pyrite-type GeO2, at 12 GPa / TPSS / calculated electronic band gap: 1.89 eV; vs observed: GeO2 (rutile, P42/mnm) at ambient pressure: band gap 4.6 eV (single crystal, spectroscopic ellipsometry)
CoAl (R-3m), +1% biaxial strain in the (0001) plane, other dimensions held / PET-OMat-S (machine-learned potential) / elastic strain energy: 2.330 meV/atom / avg. in-plane stress (+ = tension): 2.850 GPa
CoPdSi2 (P2_1), -0.5% biaxial strain in the (001) plane / MACE-MPA-0 (machine-learned potential) / elastic strain energy: 0.317 meV/atom / avg. in-plane stress (+ = tension): -0.812 GPa
α-quartz SiO2 (P3_221), +2% biaxial strain in the (0001) plane / DFT-PBEsol (remark: without LO-TO splitting) / highest Γ-point phonon frequency: 1147 cm^-1; vs observed: unstrained SiO2 (P3221): highest zone-centre phonon 1157 cm⁻¹ (1.5 K, infrared reflectivity fit)
zinc-blende AlAs (F-43m) / DFT-PBE / ΔHf: -0.49 eV atom⁻¹; vs observed: formation enthalpy -0.60279 eV/atom (298.15 K)
Cs2LiInCl6 (R-3m), +0.8% biaxial strain in the (0001) plane / PET-OMAD-S+D3(BJ) (machine-learned potential) / V/N: 26.1 Å^3/atom; vs observed: unstrained Cs2LiInCl6 (R-3m): volume 28.02 Å³/atom (diffraction)
beta-SbO2 (C2/c) / DFT-HSE06 / calculated smallest direct gap: 3.461 eV; vs observed: SbO2 (Pna21): band gap 3.26 eV (powder, UV-vis absorption at room temperature)
Zr3Ge3N8 (R3) / DFT-PBE (remark: without LO-TO splitting) / highest Γ-point phonon frequency: 786 cm^-1
transjordanite (Ni2P) / SevenNet-0 (machine-learned potential) / V/N: 11.1 Å^3/atom; vs observed: volume 11.17 Å³/atom (diffraction)
Hg3Zn3SeTe5 (P3m1) / WC / ΔHf: -0.20 eV atom⁻¹
LiScSTe (Pmm2), -1% biaxial strain in the (001) plane / DFT-PBEsol / longest S bond length in the first coordination shell: 2.466 angstrom / relative change in the (001) interplanar spacing: 0.908 %
rock-salt TiN, -0.75% uniaxial strain along [110] / WC / N(E) within ~0.2 eV of EF: 0.402 states/eV per atom / avg. Fermi velocity vF: 7.307 10⁵ m/s
B1 ThC / rVV10 / bulk modulus K: 133 GPa; vs observed: bulk modulus 147 GPa (for a composition of about ThC₀.₉₅, at 300 K, by x-ray diffraction under pressure, on a powder)
InGaAlP3 (Imm2) / HSE06@PBE / calculated electronic band gap: 2.22 eV
Lu2HgS4 (Fd-3m) / PET-OMat-S+D3(BJ) (machine-learned potential) / ΔHf: -1.64 eV atom⁻¹
Na2CaFeF7 (Ima2) / DFT-r2SCAN / net spin moment: 0.46 μB/atom
CaIn2Al2 (Imm2) / DFT-PBE / ΔHf: -0.15 eV atom⁻¹
Nb4CN3 (R-3m), +4.5% shear strain between [0001] and [1-100] / DFT-PBE / N(E) within ~0.2 eV of EF: 0.426 states/eV per atom
HfO2, sheet, +2.4% biaxial strain in its plane / HSEsol / calculated smallest direct gap: 6.606 eV
Cu3In4 (I4/mmm), -1.5% biaxial strain in the (100) plane / DFT-r2SCAN / unit-cell parameter c: 27.22 angstrom / mass per unit volume: 8.118 g/cm3 / average nearest-neighbour interatomic distance: 2.736 angstrom / shortest center-to-vertex distance in the In coordination polyhedron: 2.767 angstrom / longest In bond length in the first coordination shell: 3.512 angstrom / relative change in the (100) interplanar spacing: 1.950 %
Ge2STe (R3m) / DFT-PBE / V/N: 24.4 Å^3/atom
willemite-II Si3N4 (I-43d) / RPBE+D3 (remark: doubtful: it includes the strain energy of another functional's geometry) / relative total energy (P63/m phase taken as zero): 75.17 meV/atom
W2PtSi3 (Cm) / PET-OMAD-S (machine-learned potential) (remark: without LO-TO splitting) / highest Γ-point phonon frequency: 407 cm^-1
ordered W0.25Mo0.75S1.25Se0.75 (Cm), +0.75% biaxial strain in the (100) plane / PET-MAD-S 1.6+D3(BJ) (machine-learned potential) / V/N: 19.1 Å^3/atom
ordered W0.5Mo0.5Te2 (P-3m1), +0.75% biaxial strain in the (0001) plane / rev-vdW-DF2 / calculated smallest direct gap: 0.855 eV
La2Ti2O7 (Cmc2_1), -1.2% uniaxial strain along [010] / WC (remark: doubtful) / harmonic average of the effective mass of holes over crystal directions: 3.193 m₀
Li4CoCuIn2 (R3m) / DFT-PBE / net spin moment: 0.07 μB/atom
CsRbSnBr3I3 (C2) / PET-OMAD-S (machine-learned potential) / V/N: 38.6 Å^3/atom
PbSnO2 (P4mm), +1.5% uniaxial strain along [110] / DFT (LDA) (remark: doubtful) / harmonic average of the effective mass of holes over crystal directions: 2.711 m₀
rutile SnO2 / DFT-PBE / modulus of rigidity (Hill average): 84.04 GPa / VRH-averaged elastic modulus E: 216.7 GPa / second-order elastic constant C11: 208.9 GPa / second-order elastic constant C12: 139.8 GPa / second-order elastic constant C13: 127.2 GPa / second-order elastic constant C33: 374.5 GPa; vs observed: shear modulus 101.7 GPa, Young's modulus 230 GPa (typical, dense ceramic), C11 262 GPa (single crystal, ultrasonic pulse superposition), C12 177.2 GPa (single crystal), C13 156 GPa (single crystal, ultrasonic pulse superposition), C33 449.6 GPa (cassiterite (rutile structure), 298 K)
O3-NaScO2 / AM05 / CBM effective mass: 1.12 m₀
AlNbO4 (P-4m2), at 8 GPa / GW (G0W0 from PBE) / calculated smallest direct gap: 3.575 eV